Computed values

[PW91] InBPAs (Pmm2): mean atomic volume = 19.3 A^3/atom
[DFT (PBE)] TiSi4C5 (R3m), +2.4% biaxial strain in the (11-20) plane: mean atomic volume = 11.5 A^3/atom
[DFT (PBEsol)] Sr2TiGeO6 (I4/m), on the lattice of Sr2TiPbO6 (remark: doubtful): m_e* = 0.45 mₑ
[DFT (PBE)] ordered PtS0.5Se1.5 (P-3m1, #164), P-3m1 ordering, 12% unlike pairs (remark: doubtful: it includes the strain energy of another functional's geometry): relative energy vs. the P-3m1 ordering with 25% heteroatomic pairs = -0.617 meV per atom
[DFT (PBEsol)] Co4ZnGe3 (R3): ρ_calc = 9.085 g cm⁻³, average distance from each atom to its closest neighbor = 2.342 Å, lattice parameter a = 6.389 Å, lattice constant c = 8.051 Å, ⟨d⟩ from the Zn site to its 13 NNs = 2.619 Å
[PBE+D3(BJ)] CdSn2ZnO4 (P4mm), on the lattice of CuSn2ZnO4: calculated bandgap energy = 0.84 eV
[PBE0@PBE] ZrS2, sheet: IP = 7.35 eV
[DFT-LDA] ordered Ba0.5Sr0.5Ga2Te4 (C2, #5) (remark: doubtful: it includes the strain energy of another functional's geometry): formation energy from the elements = -0.73 eV per atom
[r2SCAN meta-GGA] In3PAsSb (Cm): calculated bandgap energy = 0.16 eV
[DFT (PBEsol)] In3GaN3As (Pm, #6), -1.2% axial strain in the [100] direction: mean atomic volume = 16.9 A^3/atom
[PBE+D3] AuLiTe4 (P2/c), on the lattice of AuAgTe4 (remark: doubtful: the gap is so narrow that the bands may be crossed or inverted): calculated E_g^dir = 0.499 eV
[HSE06@PBE] Rb2LiInCl6 (P4/mmm, #123), cell parameters taken from Cs2LiInCl6: calculated E_g^dir = 2.773 eV
[HSE06 hybrid DFT] LiAlNi4Se8 (F-43m, #216): calculated bandgap energy = 0.00 eV
[HSEsol] GaBP2 (R3m, #160), -3% isotropic strain within the (0001) plane: calculated E_g^dir = 2.200 eV
[HSEsol] Sc2CS (P3m1, #156): calculated bandgap energy = 2.07 eV
[r2SCAN meta-GGA] SnGeSi (Imm2, #44), under uniaxial strain of +3% in the [100] direction, other dimensions fixed (remark: doubtful): density of electronic states g(E) within roughly 0.2 eV on either side of the Fermi level = 0.029 states/eV per atom
[DFT (PBEsol)] hexagonal HfB2, +1.6% axial strain in the [0001] direction: mean atomic volume = 9.8 A^3/atom [observed: unstrained HfB2 (P6/mmm): volume = 9.90 Å³/atom (diffraction)]
[PET-MAD-S 1.6 (machine-learned potential)] orthorhombic Ba2In2O5, -0.75% axial strain in the [100] direction: strain energy E_s = 0.285 meV per atom, stress along the uniaxial loading direction (positive for tension) = -0.697 GPa
[DFT (PBEsol)] Rb6ClBr5 (C2/m, #12): formation energy from the elements = -1.85 eV per atom
[HSE06 hybrid DFT] SnO, sheet: IP = 5.97 eV
[DFT (PBE)] GeSiCSn (Pmm2, #25): density of electronic states g(E) within roughly 0.2 eV on either side of the Fermi level = 0.293 states/eV per atom
[r2SCAN meta-GGA] ScGa2In3N6 (C2/m, #12): m_e* = 0.16 mₑ
[DFT (PBE)] ordered Mg0.25Zn0.75O (Pm, #6): calculated bandgap energy = 1.26 eV [observed: Mg0.25Zn0.75O (alloy, P63mc): band gap = 3.83 eV (film, optical absorption)]
[PET-MAD-S 1.6 (machine-learned potential)] tetragonal PbTiO3, +1.6% isotropic strain within the (110) plane: mean atomic volume = 13.4 A^3/atom [observed: unstrained PbTiO3 (P4mm): volume = 12.68 Å³/atom (298 K, diffraction)]